First-principles data

MEAM (force field) run on CoMn5Ni (R3m) finished: volume = 12 Å³ per atom
GGA-PBEsol run on Zr2HgAl (P4/mmm) finished: volume = 20 Å³ per atom
GGA-PBEsol run on AuF6I (R-3) finished: volume = 21 Å³ per atom
SCAN+rVV10 run on C19H15NO6S4 (P-1), at 0.5 GPa finished: volume = 10 Å³ per atom; vs experiment: C19H15NO6S4 (P-1) at ambient pressure: volume = 11.40 Å³/atom (300 K, diffraction)